Simulation summary

MoMn2Ga in Fm-3m; r²SCAN+SOC (remark: doubtful); net magnetic moment μ: 1.37 Bohr magnetons per atom
CuIrCoSn in F-43m; SevenNet-0 (machine-learned potential); elastic modulus C11: 189.2 GPa; elastic modulus C12: 191.7 GPa; elastic modulus C44: 45.51 GPa
antifluorite Rb2O in Fm-3m; r²SCAN; K0: 28 GPa
β-acetonitrile (C2H3N) in Cmc21; GW (G0W0 from HSE06); calculated band-gap energy: 11.20 eV
TaNbWMo in P4/nmm; TM (remark: doubtful: it includes the strain energy of another functional's geometry); total-energy difference E − E(ordered P4mm): 0.975 meV/atom
Fe₄CoPt₃ in P4/mmm; r²SCAN; density of states within about 0.2 eV of the Fermi energy: 0.541 states/eV per atom; electron spin polarization in an energy window around EF: -54.38 %; largest local magnetic moment (spin contribution): 3.310 μB
SrPb₂As₂ in P-3m1, constrained to the SrCa₂As₂ lattice; GGA-PBEsol; density of states within about 0.2 eV of the Fermi energy: 0.357 states/eV per atom; elastic modulus C11: 37.87 GPa; elastic modulus C12: 27.42 GPa; elastic modulus C13: 52.67 GPa; elastic modulus C33: 27.02 GPa; elastic modulus C44: 2.22 GPa
NaBeSb in P4/nmm, on the lattice of NaBeAs; PBE0; calculated minimum direct energy gap: 1.987 eV
Co₄PtNi₄ in I4/mmm; EAM (force field); mean atomic volume: 11.3 A^3/atom
TiB in Pnma; SevenNet-l3i5 (machine-learned potential); mean atomic volume: 10.7 A^3/atom; vs experiment: volume = 10.67 Å³/atom (diffraction)
NaAu₃ZrTe₄ in P-42m, under biaxial strain of -1.2% in the (100) plane; DD-r²SCANH; calculated minimum direct energy gap: 1.437 eV
Sr₂BiSbO₄BrCl in Pm, at p = 4 GPa; MGGAC; me*: 0.83 m_0
Pd3AgCu2Au2 in R3m; SevenNet-0 (machine-learned potential); enthalpy of formation: -0.04 eV/atom
Fe₆CGe₂ in P-62m; rMGGAC; net magnetic moment μ: 1.48 Bohr magnetons per atom
Ga₃In₄As₄Sb₃ in R3m, under biaxial strain of -1% in the (0001) plane; r²SCAN (remark: doubtful: the gap is so narrow that the bands may be crossed or inverted); calculated minimum direct energy gap: 0.135 eV
C2H6Hg in P21/c, at 2 GPa; MS0 (remark: doubtful); me*: 1.32 m_0
C₆H₈As₂ in P2₁/c; rVV10; mean atomic volume: 10.8 A^3/atom
C₄H₆N₄O₃S₂ in P-1, at p = 4 GPa; rVV10; me*: 2.36 m_0
cubic pyrochlore Ca₂Ta₂O₇, under biaxial strain of +1% in the (001) plane; HSE; calculated minimum direct energy gap: 3.730 eV; hole eff. mass (directional harmonic avg.): 1.755 m_0; energy difference ΔE with respect to the unstrained lattice: 2.338 meV/atom; direction-averaged in-plane stress σip (positive for tension): 3.142 GPa
Ge₂N₂O in Cmc2₁, ε_[010] = -1%, uniaxial; DFT-LDA; mean atomic volume: 13.2 A^3/atom; vs experiment: unstrained Ge2N2O (Cmc21): volume = 13.68 Å³/atom (diffraction)
Cr3Co in Cmcm; GGA-PBEsol (remark: doubtful); mass density: 8.046 g cm⁻³; average distance from each atom to its closest neighbor: 2.419 Å; a: 5.590 Å; lattice parameter b: 7.975 Å; c-axis length: 3.980 Å; mean distance between the cobalt site and the 14 closest atoms: 2.593 Å
EuRh₂ in Fd-3m; r²SCAN; mean atomic volume: 18.2 A^3/atom; vs experiment: volume = 17.73 Å³/atom (diffraction)
Kr in P63/mmc, at 8 GPa; r²SCAN+D3(BJ); hole eff. mass (directional harmonic avg.): 1.077 m_0
La₄Zn₂Ga in R-3m; r²SCAN; K0: 40 GPa